Simulation summary

Calculations on Fe5Pt3Ni2 (P4/mmm) (-4.5% biaxial strain in the (100) plane) with revPBE yield a D(E) averaged from about 0.2 eV below to about 0.2 eV above EF of 0.798 states/eV per atom, a spin polarisation in the vicinity of the Fermi level of -56.24 % and a highest spin magnetic moment among all atomic sites of 2.828 μB.
Calculations on NbMo₂ReS₈ (#187) (+1.6% biaxial strain in the (0001) plane) with GGA-PBEsol yield a computed electronic band gap of 0.00 eV.
Calculations on Ti₃CuAl₂ (#10) (-1% biaxial strain in the (001) plane) with MACE-MPA-0 (machine-learned potential) yield an E(ε) − E(0) of 2.608 meV/atom and a mean in-plane normal stress in the tension-positive convention of -2.727 GPa.
With DFT-LDA, we obtain for CuGaO₂ (#187) a volume per atom of 11.1 A^3/atom. In the lab, CuGaO2 (R-3m) shows a volume of 11.32 Å³/atom (diffraction).
Calculations on CaZn₃O₄ (#38) with HSE06@PBE yield a computed electronic band gap of 2.89 eV.
With AM05, we obtain for α-quartz SiO₂ (#154) (+1% uniaxial strain along [0001]) a volume per atom of 12.4 A^3/atom. When unstrained SiO2 (P3221) is measured, the volume is 12.56 Å³/atom (298 K, diffraction).
Calculations on Ga₇P₆As (#160) (+4.5% shear strain between [0001] and [1-100]) with GFN1-xTB (tight binding) yield an E(ε) − E(0) of 4.963 meV/atom and a shear stress of 1.577 GPa.
Calculations on SnSi2O6 (C222) (on the lattice of GeSi2O6) with HSEsol yield a computed electronic band gap of 5.21 eV.
With MACE-MPA-0 (machine-learned potential), we obtain for Fe3AlH (Pm-3m) (-2.4% uniaxial strain along [110]) a volume per atom of 9.7 A^3/atom.
With DFT-LDA, we obtain for a nanosheet of TeMoO₆ (remark: doubtful) an electron affinity (EA) of 9.75 eV.
With GGA-PBEsol, we obtain for BaSrRu₂O₆ (#44) (at 5 GPa) a maximum first-shell O–neighbour separation r_max of 1.977 Å and a relative volume variation of -2.524 %.
With SevenNet-0 (machine-learned potential), we obtain for Ba₈Bi₄OH₂ (#139) a volume per atom of 36.4 A^3/atom.
Calculations on CuScNF (#156) with PET-MAD-S 1.6 (machine-learned potential) (remark: without LO-TO splitting) yield a highest Γ-point phonon frequency of 618 cm-1.
With GGA-PBE, we obtain for Ca₂LaRuO₆ (#148) (remark: doubtful) a direction-averaged hole mass mh (harmonic mean) of 2.767 mₑ.
Calculations on WC-type NbN (-3.6% biaxial strain in the (10-10) plane) with revTPSS yield a volume per atom of 10.3 A^3/atom. In experiments on unstrained NbN (P-6m2), the volume is 10.44 Å³/atom (diffraction).
Calculations on ZnCdGaSc₃O₈ (#160) with MACE-MPA-0 (machine-learned potential) yield an elastic constant C44 of 47.71 GPa, a VRH Poisson's ratio of 0.332, a polycrystalline longitudinal sound velocity of 6.799 km/s, a transverse elastic wave velocity in the polycrystal of 3.408 km/s and an elastic-constant Debye temperature TD of 490.9 K.
With r2SCAN meta-GGA, we obtain for Nb₄TiN₅ (#139) (+1% biaxial strain in the (100) plane, other dimensions held) an average nearest-neighbor distance of 2.162 Å, a minimum distance from N to its nearest neighbors of 2.065 Å and a maximum first-shell N–neighbour separation r_max of 2.310 Å.
Calculations on TiVGe₂ (#166) with LAK yield a D(E) averaged from about 0.2 eV below to about 0.2 eV above EF of 0.769 states/eV per atom and a mean Fermi velocity ⟨vF⟩ of 2.634 10⁵ m/s.
Calculations on a nanosheet of CrFeBr₆ (+0.8% biaxial strain in its plane) with GGA-PBEsol (remark: not the ground state) yield an average nearest-neighbor distance of 2.487 Å, a vertical distance between the top and bottom atoms of 2.869 Å, a minimum distance from Fe to its nearest neighbors of 2.529 Å and a maximum first-shell Fe–neighbour separation r_max of 2.529 Å.
Calculations on Pt2Co2GeSi3 (Pm) (+2.4% biaxial strain in the (001) plane) with GGA-PBEsol yield a volume per atom of 13.8 A^3/atom.
Calculations on FeRu (#129) (+3% biaxial strain in the (001) plane, other dimensions held) with MACE-MPA-0 (machine-learned potential) yield an E(ε) − E(0) of 30.66 meV/atom and a mean in-plane normal stress in the tension-positive convention of 12.02 GPa.
Calculations on ZnSiSb₂ (#160) with GGA-PBEsol yield a D(E) averaged from about 0.2 eV below to about 0.2 eV above EF of 0.220 states/eV per atom and a mean Fermi velocity ⟨vF⟩ of 4.815 10⁵ m/s.
Calculations on LiHgB₂C₂ (#164) with rVV10 yield a unit-cell parameter a of 2.777 Å, a lattice parameter c of 9.740 Å, a crystal density of 6.463 g/cm^3 and an average nearest-neighbor distance of 1.924 Å.
Calculations on YBO₃ (#221) with r2SCAN meta-GGA yield an electron effective mass m* of 0.46 mₑ.
With GGA-PBE, we obtain for FePb₂TaO₆ (#225) an enthalpy of formation of -1.71 eV per atom.
Calculations on Ba₂NbSnO₆ (#123) (+0.8% biaxial strain in the (110) plane) with GGA-PBE yield an E(ε) − E(0) of 0.989 meV/atom and a mean in-plane normal stress in the tension-positive convention of 1.668 GPa.
With GGA-PBEsol, we obtain for Mn₂Fe₄CdPb (#166) (remark: doubtful: it includes the strain energy of another functional's geometry) an enthalpy of formation of 0.47 eV per atom.
Calculations on Ti₃Co₃Ge₂Si (#174) with optB88-vdW yield a D(E) averaged from about 0.2 eV below to about 0.2 eV above EF of 0.809 states/eV per atom.
With PET-OMat-S (machine-learned potential), we obtain for In₂GaTe₂Se (#71) a volume per atom of 27.8 A^3/atom.
Calculations on LiMn6In3Sb3 (P-6m2) with SevenNet-0 (machine-learned potential) yield a G_VRH of 22.68 GPa, a Hill-averaged Young's modulus of 60.86 GPa, an elastic constant C11 of 88.75 GPa, an elastic constant C12 of 67.38 GPa, an elastic constant C13 of 31.31 GPa and an elastic constant C33 of 139.6 GPa.
Calculations on Li₂TaNbO₆ (#5) (-1.5% biaxial strain in the (001) plane) with DFT-LDA yield an E(ε) − E(0) of 4.805 meV/atom and a mean in-plane normal stress in the tension-positive convention of -4.656 GPa.
Calculations on cubic perovskite PbSnO₃ with revTPSS (remark: doubtful) yield a direction-averaged hole mass mh (harmonic mean) of 1.394 mₑ.